Simulation summary

With r2SCAN+rVV10, we obtain for 2H-tungsten diselenide a formation energy from the elements of -0.6 eV per atom. Experimentally, it has a formation enthalpy of -185.3 kJ/mol (298 K).
With SevenNet-0 (machine-learned potential), we obtain for HfZrVN3 (space group P3m1, trigonal) an elastic stiffness coefficient c11 of 301.9 GPa, an elastic stiffness coefficient c12 of 240.6 GPa, an elastic stiffness coefficient c13 of 177.8 GPa, an elastic stiffness coefficient c33 of 324.5 GPa and an elastic stiffness coefficient c44 of 15.84 GPa.
With PBEsol, we obtain for LuH3O3 (space group P63, hexagonal) (remark: without LO-TO splitting) an ω_max(Γ) of 3606 cm-1.
Calculations on NaAgNb2O6 (space group R3) with PBEsol (remark: doubtful) yield an electron effective mass m* of 0.91 m_0.
Calculations on NiCu2Zn (space group P4/mmm, tetragonal) (ε_[001] = +1.5%, uniaxial) with PBE yield a lowest optical-branch frequency at the BZ center (negative for an imaginary mode) of 154.8 cm-1.
Calculations on TlBiBr4 (space group Cmmm) with PBEsol yield a calculated direct band gap of 1.187 eV.
With AM05, we obtain for Sr2MnBiO6 (space group Fm-3m) a magnetic moment per atom of 0.3 Bohr magnetons per atom.
Calculations on CaAl2Ge2 (space group P-3m1) with PBE yield an average DOS within approximately ±0.2 eV of the Fermi level of 0.113 states/eV per atom.
With optB88-vdW, we obtain for Pb5C3Ge2 (space group P3m1, trigonal) (remark: doubtful: it includes the strain energy of another functional's geometry) a formation energy from the elements of 1.0 eV per atom.
With MACE-MPA-0+D3(BJ) (machine-learned potential), we obtain for platinum(IV) sulfide (PtS2) (space group P-3m1, trigonal) (ε_[11-20] = -1%, uniaxial) (remark: doubtful: it relaxed to a cell whose proportions differ from the given one's by over 8%) a lowest optical-branch frequency at the BZ center (negative for an imaginary mode) of 277.3 cm-1.
Calculations on potassium tantalum oxide (KTaO3) (space group Pm-3m, cubic) (biaxial ε_∥ = +1%, (001) plane) with SevenNet-l3i5 (machine-learned potential) (remark: without LO-TO splitting) yield an ω_max(Γ) of 511 cm-1. Measurements on unstrained KTaO3 (Pm-3m) find a highest zone-centre phonon of 543 cm⁻¹ (powder, 300 K, infrared reflectivity).
Calculations on wurtzite boron arsenide with GW (G0W0 from PBE) yield a calculated direct band gap of 2.976 eV. Measurements on BAs (F-43m) find a smallest direct gap of 4.12 eV (298 K, ellipsometry).
With rev-vdW-DF2, we obtain for BiNiO2S (space group Pmm2, orthorhombic) an average DOS within approximately ±0.4 eV of the Fermi level of 0.432 states/eV per atom.
Calculations on Fe3PtNi8 (space group Pmmm, orthorhombic) (biaxial ε_∥ = -3%, (100) plane) with PBEsol yield a magnetic moment per atom of 1.2 Bohr magnetons per atom.
With PBE, we obtain for V4CoSb2 (space group I4/mcm, tetragonal) a formation energy from the elements of -0.1 eV per atom.
With PBEsol, we obtain for WSiC2 (space group P3m1) an average DOS within approximately ±0.2 eV of the Fermi level of 0.335 states/eV per atom.